trigonal In$_{5}$AlN$_{3}$P$_{3}$ (#156) by DFT (r2SCAN) => cell volume per atom 19.4 Å^3/atom
Nb4Mo3Ir (Pmmm) by DFT (r2SCAN) => cell volume per atom 16.5 Å^3/atom
hexagonal Sc$_{3}$AlN (#194) by hybrid DFT (HSE06) => cell volume per atom 17.7 Å^3/atom
trigonal CsRbTeF$_{6}$ (#143), biaxially strained by -0.5% in the (0001) plane by DFT (PBEsol) => cell volume per atom 18.7 Å^3/atom
rhombohedral Ca$_{2}$PdZn$_{3}$ (#166) by DFT (r2SCAN) => cell volume per atom 19.1 Å^3/atom
monoclinic YCs$_{2}$BiSeS$_{3}$ (#6) by DFT (PBEsol) => cell volume per atom 29.7 Å^3/atom
trigonal Ti$_{2}$Mo$_{2}$S$_{5}$Te$_{3}$ (#156), uniaxial [1$\bar{1}$00] strain of +0.75% by r2SCAN+D3(BJ) => cell volume per atom 21.3 Å^3/atom
tetragonal TiNb$_{2}$Mn$_{3}$ (#123), uniaxial [100] strain of +1% by SevenNet-l3i5 (machine-learned potential) => cell volume per atom 14.0 Å^3/atom
L12 Pd3Sn (Pm-3m), +2.4% biaxial strain in the (001) plane by AM05 => cell volume per atom 15.9 Å^3/atom; vs measured: unstrained Pd3Sn (Pm-3m): volume 15.71 Å³/atom (diffraction)
cubic RuSn (#221) by r2SCAN+rVV10 => cell volume per atom 16.4 Å^3/atom
hexagonal WSi2 (P6222), +1% biaxial strain in the (10-10) plane by DFT (PBEsol) => cell volume per atom 13.5 Å^3/atom; vs measured: unstrained WSi2 (I4/mmm): volume 13.48 Å³/atom (diffraction)
orthorhombic Rb$_{2}$PdO$_{2}$ (#71) by DFT-LDA => cell volume per atom 16.7 Å^3/atom